DFT results

| Formula | Symmetry | Theory | Result | measured |
|---|---|---|---|---|
| Li₂BaSrH₆ | Fm3̄m, No. 225 | r²SCAN | density ρ 3.42 g/cm³; E_compound − E_competing phases 8 meV/atom; cohesive energy Ec 2.71 eV atom⁻¹ | - |
| tetragonal TlReO₄ | - | r²SCAN | density ρ 6.89 g/cm³; cohesive energy Ec 5.16 eV atom⁻¹ | TlReO4 (phase not stated): density 6.89 g/cm³ |
| Ca3In2Te4 | P-3m1 | r²SCAN | density ρ 4.87 g/cm³; cohesive energy Ec 3.59 eV atom⁻¹ | - |
| SrPt | Pm-3m | r²SCAN | density ρ 9.58 g/cm³; E_compound − E_competing phases 113 meV/atom; cohesive energy Ec 4.53 eV atom⁻¹; density of states at the Fermi level 0.14 per eV per atom | - |
| La₂Rh₂Sn₃Ge | Amm2, No. 38 | r²SCAN | enthalpy of formation -0.85 eV atom⁻¹ | - |
| Cs2KTaS4 | P213 | HSE | cell volume per atom 35.7 Å^3/atom | - |
| KBrO₃ | R3m, No. 160 | r²SCAN | cell volume per atom 18.9 Å^3/atom | volume 16.95 Å³/atom (diffraction) |
| KSc₂InTe₄ | P2/m, No. 10 | r²SCAN+rVV10 | cell volume per atom 31.2 Å^3/atom | - |
| LiPO₃ | C2/c, No. 15 | G₀W₀@r²SCAN | calculated difference between the direct and fundamental G0W0 band gaps without excitonic effects 0.11 eV | - |
| Cs₂SnI₂Cl₂ | Fmm2, No. 42 | HSEsol | cell volume per atom 41.6 Å^3/atom | - |
| Sr3Mo2O5I2 | I4/mmm | HSE | calculated min. direct gap 2.48 eV | - |
| B₂H₅Cl | P2₁, No. 4 | r²SCAN+rVV10 | calculated min. direct gap 5.60 eV | - |